First-principles data

wurtzite InSb in P63mc, (11-20)-oriented surface, 4.7 Å film / PBE+D3 / ionization potential: 4.95 eV [measured: InSb (F-43m): ionisation energy 4.77 eV]
Au2K2GeSe4 in Fddd, (0 1 0)-oriented surface, 10.5 Å film / LDA / ionization potential: 5.25 eV
MoWSO3, 2D sheet / PBEsol+U (remark: doubtful) / ionization potential: 5.22 eV
akimotoite (MgSiO3) in R-3, (0001) surface, 13.7 Å film / HSE06@PBE / ionization potential: 6.29 eV
wurtzite MgTe in P63mc, (10-10) surface, 8.0 Å film / HSE06@PBE / ionization potential: 6.33 eV
CaHCl in P63/mmc, (11-20)-oriented surface, 3.8 Å film / PBE+D3(BJ) / ionization potential: 5.59 eV
ordered SnS1.75Se0.25 in Cm, 2D sheet, 2 layers / PBE+D3(BJ) (remark: doubtful) / ionization potential: 6.39 eV
GaAl2N3 in Cmc21, (100) surface, 9.4 Å film / HSE06@PBE / ionization potential: 6.78 eV
InTe (indium telluride) in P63/mmc, 2D sheet, 3 layers / PBE+D3 / ionization potential: 4.82 eV
Bi4PO4Cl in C2/m, (0 1 0)-oriented surface, 7.7 Å film / PBE / ionization potential: 4.47 eV
InGaAlSb3 (indium gallium aluminum antimonide) in P3m1, (11-20)-oriented surface, 4.4 Å film / SCAN / ionization potential: 5.06 eV
ordered InP0.2As0.8 in I-4, (1 0 0)-oriented surface, 19.1 Å film / PBEsol / ionization potential: 4.43 eV
CdZn2Se3 (cadmium zinc selenide) in P63mc, (10-10)-oriented surface, 10.6 Å film / PBE / ionization potential: 5.55 eV
ZnO (zinc oxide), (10-10)-oriented surface, 11.2 Å film / HSEsol / ionization potential: 7.04 eV [measured: ionisation energy 7.82 eV ((10-10) face)]
GaPN2O in Cm, (0 1 0)-oriented surface, 17.6 Å film / LDA / ionization potential: 7.52 eV
Ge, (1 1 0)-oriented surface, 6.1 Å film, hydrogen-capped / PBE / ionization potential: 4.64 eV
NaBiS2 (sodium bismuth sulfide) in R-3m, (11-20)-oriented surface, 8.0 Å film / PBEsol / ionization potential: 4.77 eV
ordered Zr0.5Ti0.5O2 in I-4m2, (1 0 0)-oriented surface, 5.8 Å film / HSE06 / ionization potential: 7.60 eV
ordered GeS0.5Se0.5 in P21/m, 2D sheet, 2 layers / LDA / ionization potential: 4.55 eV [measured: GeS0.5Se0.5 (alloy, Pnma): ionisation energy 5.6 eV (XPS)]
ordered Sc0.5Al0.5N, (110) slab, about 8 Å thick ({100} on the underlying cubic axes), with Y for the outermost Sc / RPBE / ionization potential: 1.69 eV
ordered In0.5Ga0.5Se0.5S0.5, 2D sheet / PBE+D4 (remark: doubtful) / ionization potential: 6.23 eV
ordered Si0.5Ge0.25Sn0.25 in R3m, (11-20)-oriented surface, 8.2 Å film, hydrogen-capped / PBEsol / ionization potential: 4.60 eV
ordered Cd0.5Zn0.5Se in P3m1, (11-20)-oriented surface, 4.1 Å film / PW91 / ionization potential: 5.99 eV
theta-Al2O3, (1 0 0)-oriented surface, 5.7 Å film / PBE / ionization potential: 6.98 eV
Zn4S3Se in P3m1, (11-20) surface, 3.8 Å film / HSE06 / ionization potential: 6.91 eV
wurtzite GaAs in P63mc, (11-20) surface, 6.1 Å film / PBE / ionization potential: 5.32 eV [measured: GaAs (F-43m): ionisation energy 5.56 eV]
Sb3GaSeS3Te2 in Cm, 2D sheet, 1 layer / r²SCAN+D3(BJ) (remark: doubtful) / ionization potential: 5.77 eV
antifluorite SnMg2, (1 1 1)-oriented surface, 11.8 Å film / r²SCAN / ionization potential: 3.46 eV
ordered Sn0.5Ge0.5C, 2D sheet / HSE06 / ionization potential: 5.08 eV
GeSb2Se2Te2 in R3m, 2D sheet, 1 layer / PBE (remark: doubtful) / ionization potential: 4.40 eV
ordered In0.5Ga0.5P in Pmn21, (1 0 0)-oriented surface, 8.0 Å film / PBEsol / ionization potential: 5.32 eV
ordered Cd0.75Zn0.25Se0.5Te0.5 in P3m1, (11-20)-oriented surface, 8.9 Å film / PBE / ionization potential: 5.53 eV